| Compound | Space group | System | Method | Remark | Result | measured |
|---|---|---|---|---|---|---|
| GeTaCSn | Pmm2 | - | PBE | - | mass density 7.992 g/cm³; average nearest-neighbor distance 2.257 Å; length of lattice vector a 3.298 Å; unit cell dimension b 3.756 Å; lattice constant c 6.446 Å; ⟨d⟩ from the Ta site to its 2 NNs 2.078 Å | - |
| K2AgCoF6 | Fm-3m | (001)-plane biaxial strain: +1%, cell clamped out of plane | PBE | doubtful: the cells may differ in a second way, such as a distortion that only some of them made, so their differences needn't come from the stated change | average DOS within approximately ±0.2 eV of the Fermi level 0.727 states/eV per atom; spin polarization near E_F -58.35 %; largest on-site spin moment 2.797 μB; E_strained − E_unstrained -4.516 meV atom⁻¹; direction-averaged in-plane stress σ_ip (positive for tension) 0.809 GPa | - |
| NbMo5 | Cmmm | biaxially strained by -1% in the (001) plane | PBEsol | - | atomic volume 15.5 Å3/atom | - |
| Ga3Al3P5As | Pmm2 | +1% [100] uniaxial strain, lateral dimensions fixed | LDA | - | computed minimum direct band gap 1.406 eV | - |
| Fe3Co2 | C2/m | (010)-plane biaxial strain: +2%, cell clamped out of plane | EAM (force field) | - | E_strained − E_unstrained 10.78 meV atom⁻¹; direction-averaged in-plane stress σ_ip (positive for tension) 7.282 GPa | - |
| LaGeAlTiO6 | F-43m | - | PBEsol | doubtful | harmonic average of the effective mass of holes over crystal directions 1.204 m_0 | - |
| rock-salt InSb | Fm-3m | - | PBE | - | average DOS within approximately ±0.2 eV of the Fermi level 0.662 states/eV per atom; mean magnitude of the group velocity on the Fermi surface 9.652 10⁵ m/s | - |
| Y2Ga2AlN5 | I4mm | using the Sc2Ga2AlN5 cell parameters | PBE | - | computed band gap E_g 0.00 eV | - |
| Sr2HfTiO6 | P4/mmm | +1.2% [001] uniaxial strain | PBEsol | - | atomic volume 12.9 Å3/atom | - |
| Si2O3H2 | R-3 | +2.4% [0001] uniaxial strain | PET-OMAD-S+D3(BJ) (machine-learned potential) | - | E_strained − E_unstrained 0.336 meV atom⁻¹; σ (uniaxial, tension positive) 0.395 GPa | - |
| ZrVSe4 | Pc | - | PBE | - | average DOS within approximately ±0.4 eV of the Fermi level 0.360 states/eV per atom; spin polarization near E_F 72.05 %; largest on-site spin moment 1.282 μB | - |
| Ga5AlP6 | R3 | - | PBEsol | - | mass density 3.854 g/cm³; average nearest-neighbor distance 2.353 Å; length of lattice vector a 6.646 Å; lattice constant c 18.97 Å; ⟨d⟩ from the P site to its 4 NNs 2.357 Å | - |
| ScPb2NbO6 | Amm2 | +1% biaxial strain in the (001) plane | MACE-MPA-0 (machine-learned potential) | - | E_strained − E_unstrained 2.063 meV atom⁻¹; direction-averaged in-plane stress σ_ip (positive for tension) 2.244 GPa | - |
| Mg2SnGeO6 | R3 | - | PBEsol | doubtful: it includes the strain energy of another functional's geometry | ΔH_f -2.19 eV atom⁻¹ | - |
| NbZr2O6 | Immm | biaxially strained by -2.4% in the (001) plane | LAK | - | computed band gap E_g 0.00 eV | - |
| YScIn2N4 | Pm | biaxially strained by -1.5% in the (001) plane | PBEsol | - | computed band gap E_g 1.15 eV | - |
| niccolite (NiAs) | - | initially P63/mmc | PBEsol | - | ΔH_f -0.33 eV atom⁻¹ | formation enthalpy = -72 kJ/mol (hexagonal, 298 K) |
| ZrAsBr | - | 2D sheet, uniaxially strained in-plane by -1.2%, normal to a shortest lattice vector | PBEsol | doubtful | VBM depth below vacuum 5.10 eV | - |
| NaGaSeTe | P4/mmm | - | PET-OMAD-S (machine-learned potential) | without LO-TO splitting | highest phonon wavenumber at q = 0 (without LO–TO splitting) 248 cm^-1 | - |
| CSi5 | P-3m1 | - | PBEsol | - | lowest optical phonon frequency at Γ (imaginary shown as negative) 52.19 cm^-1 | - |
| V2H | I4_1/amd | biaxially strained by -2% in the (001) plane | r2SCAN | doubtful | E_strained − E_unstrained 9.379 meV atom⁻¹ | - |
| GeO2 | Cc | - | PBE | - | length of lattice vector a 5.199 Å; unit cell dimension b 9.032 Å; lattice constant c 8.639 Å; mass density 3.427 g/cm³; average nearest-neighbor distance 1.760 Å; β (conventional cell) 91.36 degrees | GeO2 (phase not stated): density = 4.228 g/cm³ (given as specific gravity) |
| InGaN2 | P6_3mc | at 6 GPa | PBEsol | - | length of lattice vector a 3.251 Å; lattice constant c 10.56 Å; mass density 7.303 g/cm³; average nearest-neighbor distance 1.959 Å; d_min(Ga–first shell) 1.864 Å; maximum first-shell bond length around gallium 2.024 Å | - |
| HfSnS2Se2 | Pm | -1% uniaxial strain along [001] | PBE+D3(BJ) | - | atomic volume 23.8 Å3/atom | - |
| B2Al3As4Sb | Cm | - | PET-OMat-S+D3(BJ) (machine-learned potential) | - | ΔH_f 0.07 eV atom⁻¹ | - |
| GeSi2C2Sn | Imm2 | - | PBEsol+D3(BJ) | - | average DOS within approximately ±0.2 eV of the Fermi level 0.262 states/eV per atom | - |
| Sr5Si3 | I4/mcm | biaxially strained by +1% in the (001) plane | PBEsol | - | length of lattice vector a 8.053 Å; lattice constant c 15.51 Å; mass density 3.449 g/cm³; average nearest-neighbor distance 3.068 Å; d_min(Si–first shell) 2.450 Å; maximum first-shell bond length around silicon 3.403 Å | unstrained Sr5Si3 (I4/mcm): a = 8.089, c = 15.733 Å (298 K, diffraction) |
| Ge2SiN4 | Cc | biaxially strained by +1.5% in the (100) plane | HSE06@PBE | - | computed minimum direct band gap 4.015 eV | - |
| BaSrTi2O6 | Pm | at 1.5 GPa | vdW-DF-C09 | - | electron effective mass 0.60 m_0 | - |
| TlCl | Fm-3m | - | HSE06@PBE | - | computed minimum direct band gap 3.299 eV | TlCl (Pm-3m): smallest direct gap = 3.42 eV |
| La2PbZrO6 | R-3 | - | SevenNet-l3i5 (machine-learned potential) | - | atomic volume 17.0 Å3/atom | - |
| WTeO6 | - | 2D sheet | PBE | doubtful | electron work function 9.01 eV | - |